{"formula": "Hf3TaNi4", "sg": "P4/mmm", "xc": "DFT (PBEsol)", "volume [Å³/atom]": 15.1}
{"formula": "ordered Cu2Zn0.5Hg0.5GeSSe3", "sg": "Cm", "case": "ε_biax = +1.5% in the (001) plane", "xc": "SevenNet-l3i5+D3(BJ) (machine-learned potential)", "volume [Å³/atom]": 21.7}
{"formula": "NaAg3HfTe4", "sg": "P-43m", "xc": "PET-MAD-S 1.6 (machine-learned potential)", "volume [Å³/atom]": 32.6}
{"formula": "VTe", "sg": "Cmcm", "case": "ε_biax = +1% in the (001) plane", "xc": "DFT (PBEsol)", "volume [Å³/atom]": 20.7, "experiment": "unstrained VTe (P63/mmc): volume = 20.61 Å³/atom (diffraction)"}
{"formula": "Sc2SbSe", "sg": "R-3m", "case": "-1.2% biaxial strain in the (11-20) plane", "xc": "hybrid DFT (HSE06)", "volume [Å³/atom]": 22.3}
{"formula": "CoNiSi", "sg": "Pnma", "xc": "DFT (r2SCAN)", "volume [Å³/atom]": 10.5}
{"formula": "Co3PO7", "sg": "R3m", "xc": "SevenNet-0 (machine-learned potential)", "remark": "not the ground state", "volume [Å³/atom]": 11.7}
{"formula": "B6PAs3Sb2", "sg": "P3m1", "xc": "PET-OMat-S (machine-learned potential)", "volume [Å³/atom]": 15.1}
{"formula": "Ge", "sg": "P43212", "case": "-1.5% biaxial strain in the (100) plane", "xc": "DFT (PBEsol)", "volume [Å³/atom]": 19.9, "experiment": "unstrained Ge (P43212): volume = 20.45 Å³/atom (diffraction)"}
{"formula": "PdCuSn4", "sg": "P4/mmm", "case": "-0.75% uniaxial deformation along [001]", "xc": "DFT (r2SCAN)", "volume [Å³/atom]": 22.3}
{"formula": "Ti2PdNiSi4", "sg": "Pm", "xc": "PET-OMat-S (machine-learned potential)", "volume [Å³/atom]": 14.4}
{"formula": "SnSe2", "sg": "R-3m", "xc": "rev-vdW-DF2", "volume [Å³/atom]": 26.9, "experiment": "SnSe2 (P-3m1): volume = 25.64 Å³/atom (diffraction)"}
{"formula": "ordered Mg0.5Cd0.5SnTe2", "sg": "P2/m", "xc": "BEEF-vdW", "volume [Å³/atom]": 31.4}
{"formula": "RhCu7", "sg": "Fm-3m", "xc": "GFN1-xTB (tight binding)", "volume [Å³/atom]": 13.8}
{"formula": "Co5Al", "sg": "P-62m", "case": "under 2 GPa pressure", "xc": "DFT (r2SCAN)", "remark": "doubtful", "volume [Å³/atom]": 11.0}
{"formula": "Ru7Ni3", "sg": "C2/m", "xc": "SevenNet-l3i5 (machine-learned potential)", "volume [Å³/atom]": 13.1}
{"formula": "Ag2HfSSe2", "sg": "C2/m", "xc": "DFT (r2SCAN)", "volume [Å³/atom]": 23.3}
{"formula": "WTi3Se8", "sg": "P-6m2", "xc": "rev-vdW-DF2", "volume [Å³/atom]": 21.5}
{"formula": "SeO2", "sg": "Pmc2_1", "xc": "DFT-LDA", "volume [Å³/atom]": 13.1, "experiment": "SeO2 (P42/mbc): volume = 14.65 Å³/atom (173 K, diffraction)"}
{"formula": "ordered W0.5Mo0.5Se0.25Te1.75", "sg": "P3m1", "case": "+2% uniaxial deformation along [1-100]", "xc": "r2SCAN+rVV10", "volume [Å³/atom]": 25.4}
{"formula": "bcc Fe", "sg": "Im-3m", "case": "ε_biax = +2% in the (110) plane", "xc": "DFT (PBEsol)", "volume [Å³/atom]": 11.1, "experiment": "unstrained Fe (Im-3m): volume = 11.78 Å³/atom (298 K, diffraction)"}
{"formula": "P2O3", "sg": "Cmc2_1", "xc": "DFT (PBEsol)", "volume [Å³/atom]": 15.7, "experiment": "P2O3 (P21/m): volume = 16.60 Å³/atom (diffraction)"}
{"formula": "CsRbLiSb", "sg": "P2_1/m", "xc": "PET-MAD-S 1.6+D3(BJ) (machine-learned potential)", "volume [Å³/atom]": 39.9}
{"formula": "GdLa2O4Cl", "sg": "P4/mmm", "xc": "DFT (PBEsol)", "volume [Å³/atom]": 18.0}
{"formula": "CoPt3Fe4", "sg": "C2/m", "xc": "DFT (PBEsol)", "volume [Å³/atom]": 12.9}
{"formula": "Mo4Ag3", "sg": "Fmmm", "xc": "DFT (PBEsol)", "volume [Å³/atom]": 15.8}
{"formula": "FeNi4Zn3", "sg": "P4/mmm", "case": "ε_biax = +2% in the (001) plane", "xc": "BEEF-vdW", "volume [Å³/atom]": 12.2}
{"formula": "In2Ga4Te5Se", "sg": "Cm", "case": "ε_biax = -3% in the (010) plane", "xc": "r2SCAN+D3(BJ)", "volume [Å³/atom]": 29.8}
{"formula": "Gd3S2F4", "sg": "I4/mmm", "case": "+1.5% uniaxial strain along [001]", "xc": "HSEsol", "volume [Å³/atom]": 16.2}
{"formula": "PtPdSe3S", "sg": "P1", "xc": "rev-vdW-DF2", "remark": "doubtful: it relaxed to a cell whose proportions differ from the given one's by over 8%", "volume [Å³/atom]": 21.7}
{"formula": "AuNiS2", "sg": "P2/c", "xc": "DFT (r2SCAN)", "volume [Å³/atom]": 16.9}
{"formula": "B2AsBi", "sg": "R3m", "case": "-1% uniaxial deformation along [11-20]", "xc": "PET-MAD-S 1.6+D3(BJ) (machine-learned potential)", "volume [Å³/atom]": 16.7}